When ordered Hg0.2Cd0.8S0.2Se0.8 in R3m, #160 is calculated with HSE12s, the volume is 28 A^3/atom.
When CsCl-type PdIn (-2% biaxial strain in the (111) plane) is calculated with PBEsol, the volume is 17 A^3/atom.
When ordered SnS1.5Te0.5 in P3m1, #156 is calculated with rVV10, the volume is 26 A^3/atom.
We ran r2SCAN on MgZn2N2 in P-3m1, #164 (+2% biaxial strain in the (0001) plane) and found that its volume is 11 A^3/atom.
When ZrO2 (P42/nmc) is measured, the volume is 11.16 Å³/atom (diffraction). We ran r2SCAN on ZrO2 in P42/nmc (remark: doubtful: two programs disagree under PBEsol) and found that its volume is 11 A^3/atom.
We ran PBEsol on tetragonal Mn3Ga (+1% uniaxial strain along [001]) and found that its volume is 12 A^3/atom.
We ran r2SCAN on GaBN2 in Cm, #8 and found that its volume is 9 A^3/atom.
We ran SG4 on ordered In0.5Ga0.5As in Cm, #8 and found that its volume is 25 A^3/atom.
In the lab, SiBr4 (P21/c) shows a volume of 33.91 Å³/atom (147 K, diffraction). When SiBr4 in I-42m is calculated with r²SCAN+rVV10, the volume is 33 A^3/atom.
We ran HSE06 on ordered Al0.2In0.4Ga0.4As in Cm, #8 and found that its volume is 25 A^3/atom.
We ran r2SCAN on SrGa2S2Se2 in Cccm and found that its volume is 26 A^3/atom.
When Ag3Si in P6_3/mmc, #194 is calculated with r2SCAN, the volume is 17 A^3/atom.
We ran mBEEF on SnSi5 in P3m1, #156 and found that its volume is 22 A^3/atom.
We ran SevenNet-l3i5 (machine-learned potential) on SrIrO6I in P312, #149 and found that its volume is 15 A^3/atom.
We ran GAM on WMoN in Imma, #74 and found that its volume is 12 A^3/atom.
We ran PET-OMat-S (machine-learned potential) on La2PtPdP2 in P-6m2 (+1% biaxial strain in the (0001) plane) and found that its volume is 21 A^3/atom.